Simulation summary

formula  space group  case  method  calculated energy band gap [eV]  lab value
tetragonal Ba2Ca2OSb2  I4/mmm  -  hybrid DFT (HSE06)  1.0  -
rhombohedral NiO  R-3m  -  DFT (PBEsol)  0.7  band gap 4.0 eV (powder, O K-edge x-ray emission and absorption)
LaY3Se6  Fdd2  -  hybrid DFT (HSE06)  2.2  -
rhombohedral CSi9  R3m  -  DFT (r2SCAN)  0.0  -
monoclinic GePb3SSe3  Cm  lattice parameters set to Pb3SnSSe3 values  DFT (PBEsol)  0.6  -
tetragonal As2BrO4Sm  P4/mmm  -  hybrid DFT (HSE06)  0.0  -
orthorhombic ordered Mg0.25Zn0.75O  Cmmm  -0.8% uniaxial deformation along [100]  WC  1.4  Mg0.25Zn0.75O (alloy, P63mc): band gap 3.83 eV (film, optical absorption)
hexagonal CuGe2La2Pd  P-6m2  lattice parameters set to La2NiCuGe2 values  DFT (PBEsol)  0.0  -
orthorhombic FI3Na2V  Immm  -  HSEsol  2.3  -
orthorhombic Hf2N2Se  Immm  -  WC  1.8  -
wurtzite MgTe  -  +4.5% [11-20]/[0001] shear strain  DFT (PBEsol)  2.3  unstrained MgTe (β, wurtzite, P63mc): band gap 3.49 eV (direct)
hexagonal SSbSc2  P-6m2  -  hybrid DFT (HSE06)  0.0  -